| crystal | space group | case | experimental value | method | remark | result |
|---|---|---|---|---|---|---|
| Pd2Ni2AgIn5 | P3m1 | (11-20)-oriented surface, 6.6 Å thick film | - | r2SCAN meta-GGA | - | E_vac − EF 4.44 eV |
| PdPt3Si4 | Pm | - | - | DFT (PBEsol) | - | formation energy from the elements -0.71 eV atom⁻¹ |
| YInCu2Sn2S6 | C2 | - | - | SOGGA11 | - | strong-absorption edge at α = 10 × 10⁴ cm⁻¹ 1.667 eV; reflectance at 589 nm 36.06 %; refractive index at 589 nm 3.762; extinction coefficient at 589 nm 0.926; refractive index at 193 nm 1.691; extinction coefficient at 193 nm 1.993 |
| lanthanum stannate pyrochlore | - | rhodium-for-tin substitution, substitution level 1/8 | - | r2SCAN meta-GGA | - | total spin magnetic moment of the cell 1 μB; maximum atom-resolved spin moment 0.640 μB |
| Mg2Nb16C9 | Cm | far pair | - | r2SCAN meta-GGA | doubtful | energy change ΔE on forming the pair from isolated defects -0.188 eV |
| RhNi3 | P63/mmc | - | - | r2SCAN meta-GGA | - | lattice parameter a 5.082 Å; lattice parameter c 4.118 Å; theoretical density 10.06 g/cm3; mean nearest-neighbour distance 2.503 Å; minimum interatomic distance 2.490 Å |
| Hf2Mo4CN5 | C2 | neutral nitrogen vacancy defect (site 2 of 3), supercell of 36 atoms | - | HISS | - | density of states N(E) averaged over approximately EF ± 0.4 eV 0.269 states/eV per atom |
| TiVFeCo | F-43m | (110)-oriented surface, 8.2 Å thick film | - | DFT (PBEsol) | - | density of states N(E) averaged over approximately EF ± 0.2 eV 0.904 states/eV per atom; spin polarization around the Fermi energy 28.93 %; maximum atom-resolved spin moment 0.795 μB |
| PtAg3 | C2/m | (010)-oriented surface, 7.1 Å thick film | - | HSE06 hybrid DFT | - | density of states N(E) averaged over approximately EF ± 0.2 eV 0.201 states/eV per atom |
| TaFePt2 | P4/mmm | neutral platinum vacancy defect, 32-atom host supercell, chemical potentials taken from the elemental phases | - | SevenNet-l3i5 (machine-learned potential) | - | formation energy 2.21 eV |
| RuCu3Zn4 | P4/mmm | neutral Ru-on-Cu antisite (site 3 of 3), 32-atom cell, from the pure elements | - | HSE06 hybrid DFT | doubtful: it includes the strain energy of another functional's geometry | formation energy 0.61 eV |
| TaNb5C3 | R3 | molybdenum-for-tantalum substitution, substitution level 1/4 | - | r2SCAN+SOC | - | density of states N(E) averaged over approximately EF ± 0.4 eV 0.377 states/eV per atom |
| LuO2 | C2/m | scandium-for-lutetium substitution, substitution level 1/8 | - | optB88-vdW | doubtful: it includes the strain energy of another functional's geometry | substitution energy 0.08 eV |
| orthorhombic SrCuO2 | - | (100)-oriented surface, 7.2 Å thick film | bulk SrCuO2 (Cmcm): band gap = 1.42 eV (single crystal, 300 K, polarized absorption) | HSE06 hybrid DFT | - | computed band gap Eg 0.00 eV |
| BaYPt2P2 | P-3m1 | (11-20) surface, 4.1 Å film | - | HSE06 hybrid DFT | doubtful: it includes the strain energy of another functional's geometry | surface energy 1.08 J/m² |
| BaAg2HfSe4 | I222 | (001)-oriented surface, 8.5 Å thick film | - | DFT (PBEsol) | - | surface energy 0.24 J/m² |
| LaRhGe | C2/m | - | - | TM | doubtful: it includes the strain energy of another functional's geometry | formation energy from the elements -0.86 eV atom⁻¹ |
| RuNi2Al3 | P-3m1 | neutral nickel vacancy defect, 36-atom host supercell, chemical potentials taken from the elemental phases | - | DFT-LDA | doubtful: it includes the strain energy of another functional's geometry | formation energy 1.34 eV |
| LiLa2FeO6 | R-3 | germanium-for-oxygen substitution, substitution level 1/24 | - | HISS | not the ground state | computed largest energy gap near the Fermi level 1.990 eV; computed gap between the highest occupied and lowest unoccupied levels 1.990 eV; total spin magnetic moment of the cell 16 μB; maximum atom-resolved spin moment 3.397 μB |
| Ba2Cu3O5 | Cmmm | (100) surface, 5.9 Å film | - | DFT-LDA | - | E_vac − EF 3.68 eV |
| NbIr3 | P63/mmc | (10-10) surface, 9.6 Å film | - | r2SCAN+SOC | - | surface energy 3.04 J/m² |
| Fe2C | - | (010) film, about 10 Å thick, with Ni for the outermost Fe | - | DFT (PBEsol) | - | mean nearest-neighbour distance 1.873 Å; out-of-plane distance between the outermost atoms 9.031 Å; nearest-neighbour distance from a substitution site to the rest of the slab 1.847 Å |
| TiAu9 | C2/m | (010)-oriented surface, 8.0 Å thick film | - | DFT (PBEsol) | - | E_vac − EF 5.02 eV |
| IrCo2Ni2Al5 | P4mm | (110)-oriented surface, 8.2 Å thick film | - | r2SCAN meta-GGA | - | net spin moment 0.14 μ_B/atom |
| Zr5C2N3 | I4/mmm | (110)-oriented surface, 4.6 Å thick film | - | DFT (PBEsol) | - | surface energy 1.77 J/m² |
| K2Li2SeTe | P4mm | - | - | HSE06 hybrid DFT | - | computed largest energy gap near the Fermi level 3.254 eV; computed gap between the highest occupied and lowest unoccupied levels 3.254 eV |
| Pt2Ag | P21/m | (100)-oriented surface, 8.1 Å thick film | - | r2SCAN+SOC | doubtful: it includes the strain energy of another functional's geometry | surface energy 1.43 J/m² |
| phosphonium bromide | P4/nmm | neutral hydrogen vacancy defect, 48-atom host supercell, chemical potentials taken from the elemental phases | - | DFT-LDA | doubtful: it includes the strain energy of another functional's geometry | formation energy 1.87 eV |
| Ir4CuGa3 | I4/mmm | (100)-oriented surface, 6.4 Å thick film | - | DFT (PBEsol) | - | surface energy 1.95 J/m² |
| Y2ZnIn | Fm-3m | (110)-oriented surface, 7.7 Å thick film | - | DFT (PBEsol) | - | computed band gap Eg 0.00 eV |
| Ti2RhN | R-3m | - | - | HSE06 hybrid DFT | doubtful: it includes the strain energy of another functional's geometry | formation energy from the elements -1.31 eV atom⁻¹ |
| Fe5Co6Al | - | thin film exposing the (001) face, film thickness ~12 Å, {110}-oriented with respect to the parent cubic axes, Ir in place of the outermost Co | - | DFT (PBEsol) | - | net spin moment 1.75 μ_B/atom |